| Compound | Space group | Case | Functional | Calculated band gap [eV] | experimental value |
|---|---|---|---|---|---|
| MgTiZn2(110) | Fm-3m, #225 | 4.5 Å slab | HSE06 | 0.00 | - |
| Ba2SnPb3Te6 | Cm, #8 | - | HSE06 | 1.59 | - |
| Sb2Bi2Se3Te3 | Cm, #8 | - | HSE06+D3 | 0.56 | - |
| NaAgN2O4(100) | Fdd2, #43 | 3.8 Å slab | HSE06 | 3.99 | - |
| Bi2Se2Te | Cm, #8 | - | HSEsol | 0.77 | Bi2Se2Te (alloy, R-3m): band gap 0.25 eV (ARPES at 10-80 K) |
| Li2OsCl6 | R-3, #148 | isolated sheet, 2-layer slab | TM | 0.00 | - |
| Sc3AsSe2 | C2/m | - | HSE06 | 0.00 | - |
| VTi3C3N | R3m | - | HISS | 0.00 | - |
| IrCo2Al4 | R-3m, #166 | - | r²SCAN+rVV10 | 0.00 | - |
| Nb2Fe | I4/mmm, #139 | - | r²SCAN | 0.00 | - |
| BaAg2 | P6/mmm, #191 | - | mBEEF | 0.00 | - |
| tetragonal CePdAl3 | - | - | HSE06 | 0.00 | CePdAl3 (alloy, I4mm): band gap 0 eV (metallic, no gap) |
| In3Au2Sb3P2 | C2/m, #12 | - | PBEsol+D3(BJ) | 0.00 | - |
| PdAg5(100) | Cmmm, #65 | 8.1 Å slab | PBEsol | 0.00 | - |
| Cu2InFeSe4 | I-42m | (100) surface, 11.3 Å film | PBEsol+DMFT | 0.00 | - |
| V5Ni(010) | Cmmm, #65 | 18.1 Å slab | PBEsol | 0.00 | - |
| Tl4ZrTe4 | P-1 | - | SCAN0 | 1.75 | - |
| Sc4ZrRu5(101) | P4/mmm, #123 | 12.5 Å slab | MS1 | 0.00 | - |
| Zr2N(10-10) | P-3m1, #164 | 8.5 Å slab | WC | 0.00 | - |
| ordered BaSi0.25Ge1.75 | R3, #146 | - | HSE06 | 0.46 | - |
| La2RuCo3(10-10) | P63/mmc, #194 | 8.9 Å slab | HSE06 | 0.00 | - |
| Cd4LaLi | Pmma | - | r²SCAN | 0.00 | - |
| Mn2SSe2 | R-3m, #166 | - | HSEsol | 0.00 | - |
| Ti2PtAl3(010) | Cmmm, #65 | 12.0 Å slab | HSE06 | 0.00 | - |
| Sc2PdCu2(101) | P4/mbm, #127 | 12.3 Å slab | r²SCAN+rVV10 | 0.00 | - |
| YCu2As2(11-20) | P-3m1, #164 | 8.1 Å slab | N12 | 0.00 | - |
| Pt2Pd5 | C2/m | (001) surface, 12.2 Å film | HSE06 | 0.00 | - |
| Ca4In2O | I41/amd | - | HISS | 0.00 | - |
| BaRh2Si2 | P21/c | (010) surface, 10.0 Å film | HSE06 | 0.00 | - |
| WNiSi | - | (001) film, about 10 Å thick (on the ordered crystal's own axes) | HSEsol | 0.00 | - |
| BaPdAg2Ga4 | R-3m | (10-10) surface, 5.1 Å film | r²SCAN | 0.00 | - |
| TaPdTe2 | P21/c, #14 | isolated sheet, 2-layer slab | LDA | 0.00 | - |